{"formula": "tin monosulfide(100) surface", "sg": "P4/nmm", "case": "10.4 Å film", "observed": "SnS (orthorhombic (GeS-type, Pnma)): ionisation energy 4.87 eV ((100) face, XPS secondary cut-off)", "xc": "r2SCAN-L", "E_vac − E_VBM [eV]": 4.89}
{"formula": "BiBrO2Sr(110) surface", "sg": "P21/m", "case": "10.8 Å film", "xc": "PBEsol", "E_vac − E_VBM [eV]": 5.94}
{"formula": "magnesium silicide(311) surface", "sg": "Fm-3m", "case": "11.4 Å film", "xc": "rSCAN", "E_vac − E_VBM [eV]": 3.78}
{"formula": "MgNaSb(101) surface", "sg": "P4/nmm", "case": "11.8 Å film", "xc": "HSE06@PBE", "E_vac − E_VBM [eV]": 5.00}
{"formula": "Se2TeZn3(10-10) surface", "sg": "P63mc", "case": "10.6 Å film", "xc": "PBEsol", "E_vac − E_VBM [eV]": 5.15}
{"formula": "CLaO(010) surface", "sg": "C2/m", "case": "5.9 Å film", "xc": "r²SCAN", "E_vac − E_VBM [eV]": 4.46}
{"formula": "AgBiSe3Sr(010) surface", "sg": "P21/m", "case": "10.4 Å film", "xc": "r²SCAN", "E_vac − E_VBM [eV]": 5.59}
{"formula": "InHBr", "sg": "C2/m", "case": "(110) surface, 12.7 Å film", "xc": "PBEsol", "remark": "doubtful: the cells may differ in a second way, such as a distortion that only some of them made, so their differences needn't come from the stated change", "E_vac − E_VBM [eV]": 5.50}